According to rVV10, HfSe2SnTe2 in P2/m, #10 has a density of states within about 0.2 eV of the Fermi level of 0.429 states/eV per atom. At the GGA-PBEsol level, a (0001) film of AgMg3 (about 12 Å thick, with Cd for the outermost Ag) (remark: doubtful) shows a density of states within about 0.2 eV of the Fermi level of 0.371 states/eV per atom. According to LDA, a L12 AlFe3(111) slab (10.4 Å film) has a density of states within about 0.2 eV of the Fermi level of 0.838 states/eV per atom, a spin polarisation near the Fermi level of -47.07 % and a largest spin moment on one atom of 2.523 μB. According to GGA-PBEsol, Al5IrNi2Ru2 in P4mm, #99 has a density of states within about 0.2 eV of the Fermi level of 0.450 states/eV per atom. At the r²SCAN level, a TiW6(110) slab in C2/m, #12 (13.0 Å film) shows a density of states within about 0.2 eV of the Fermi level of 0.665 states/eV per atom. At the RPBE level, alpha-Zr shows a density of states within about 0.2 eV of the Fermi level of 0.985 states/eV per atom. According to r²SCAN, a Sb2Ti(101) slab in I4/mcm, #140 (6.6 Å film) has a density of states within about 0.2 eV of the Fermi level of 0.554 states/eV per atom. At the GGA-PBEsol level, a C2MoTa(100) slab in Imm2, #44 (5.9 Å film) shows a density of states within about 0.2 eV of the Fermi level of 0.503 states/eV per atom. According to revPBE, a rutile O2V(001) slab in P42/mnm, #136 (5.6 Å film) has a density of states within about 0.2 eV of the Fermi level of 0.465 states/eV per atom, a spin polarisation near the Fermi level of 99.88 % and a largest spin moment on one atom of 1.136 μB. According to r2SCAN+SOC, a fcc Pd(001) slab (9.7 Å film) has a density of states within about 0.2 eV of the Fermi level of 1.914 states/eV per atom. At the RPBE level, a (001) surface slab of AuGa (about 13 Å thick, with Al for the outermost Ga) shows a density of states within about 0.2 eV of the Fermi level of 0.344 states/eV per atom. At the r²SCAN level, a Ge3SiTi2(100) slab in C2, #5 (6.5 Å film) shows a density of states within about 0.2 eV of the Fermi level of 0.608 states/eV per atom. At the optB86b-vdW level, a (11-20) surface slab of B2Nb (about 9 Å thick, with W for the outermost Nb) shows a density of states within about 0.2 eV of the Fermi level of 0.406 states/eV per atom. At the GGA-PBE level, a hcp Cu(0001) slab in P63/mmc, #194 (8.3 Å film) shows a density of states within about 0.2 eV of the Fermi level of 0.366 states/eV per atom. According to GGA-PBEsol, an anatase-type IrO2(110) slab (4.1 Å film) has a density of states within about 0.2 eV of the Fermi level of 0.933 states/eV per atom. At the vdW-DF level, a sheet of 2H-VS2 in P63/mmc (4 layers) shows a density of states within about 0.2 eV of the Fermi level of 0.323 states/eV per atom, a spin polarisation near the Fermi level of -36.10 % and a largest spin moment on one atom of 0.874 μB. According to LDA, a ClNTi2(11-20) slab in P-6m2, #187 (9.0 Å film) has a density of states within about 0.2 eV of the Fermi level of 0.729 states/eV per atom. At the GGA-PBE level, a (0001) surface slab of Ru (about 9 Å thick, with Ni for the outermost Ru) shows a density of states within about 0.2 eV of the Fermi level of 1.528 states/eV per atom. According to GGA-PBE, an AsFeLi(100) slab in P4/nmm, #129 (3.8 Å film) has a density of states within about 0.2 eV of the Fermi level of 0.595 states/eV per atom, a spin polarisation near the Fermi level of 22.75 % and a largest spin moment on one atom of 2.179 μB. At the GGA-PBE level, PdNiGe2 in P21/m shows a density of states within about 0.2 eV of the Fermi level of 0.350 states/eV per atom. According to GGA-PBEsol, an AgAuSn(100) slab in I4mm, #107 (5.5 Å film) (remark: doubtful) has a density of states within about 0.2 eV of the Fermi level of 0.429 states/eV per atom. At the GGA-PBE level, a HfO4V(010) slab in Cmmm, #65 (10.0 Å film) (remark: doubtful) shows a density of states within about 0.2 eV of the Fermi level of 0.344 states/eV per atom and a spin polarisation near the Fermi level of 100 %. As measured, Ni0.5Pt0.5 (alloy, Fm-3m) has an ordered moment of 0.28 μB (for Ni, magnetic diffuse neutron scattering). At the PW91 level, L10 NiPt shows a density of states within about 0.2 eV of the Fermi level of 1.459 states/eV per atom, a mean Fermi velocity of 3.158 10⁵ m/s, a spin polarisation near the Fermi level of -53.76 % and a largest spin moment on one atom of 0.756 μB. According to LDA, a cubic GaS8V4(001) slab (4.8 Å film) has a density of states within about 0.2 eV of the Fermi level of 0.485 states/eV per atom, a spin polarisation near the Fermi level of 21.64 % and a largest spin moment on one atom of 0.674 μB. According to GGA-PBE, a MnTe2(001) slab in Fd-3m, #227 (5.5 Å film) (remark: doubtful) has a density of states within about 0.2 eV of the Fermi level of 0.562 states/eV per atom. At the GGA-PBE level, a GeNiPt(100) slab in I-4m2, #119 (9.7 Å film) shows a density of states within about 0.2 eV of the Fermi level of 0.550 states/eV per atom. According to r²SCAN, B2 AlRu in Pm-3m, #221 has a density of states within about 0.2 eV of the Fermi level of 0.760 states/eV per atom and a mean Fermi velocity of 5.824 10⁵ m/s. At the GGA-PBEsol level, TaW2 in P-3m1, #164 shows a density of states within about 0.2 eV of the Fermi level of 0.447 states/eV per atom. According to GGA-PBEsol, a body-centered tetragonal In(100) slab (11.5 Å film) has a density of states within about 0.2 eV of the Fermi level of 0.522 states/eV per atom. According to WC, the (110) surface of AuAgZn2 in Fm-3m (6.6 Å film) has a density of states within about 0.2 eV of the Fermi level of 0.365 states/eV per atom. According to rev-vdW-DF2, Hf2SSe2Te in Cm (remark: doubtful) has a density of states within about 0.2 eV of the Fermi level of 0.095 states/eV per atom. According to r²SCAN, a Si4TaTi(010) slab in Amm2, #38 (5.3 Å film) has a density of states within about 0.2 eV of the Fermi level of 0.602 states/eV per atom.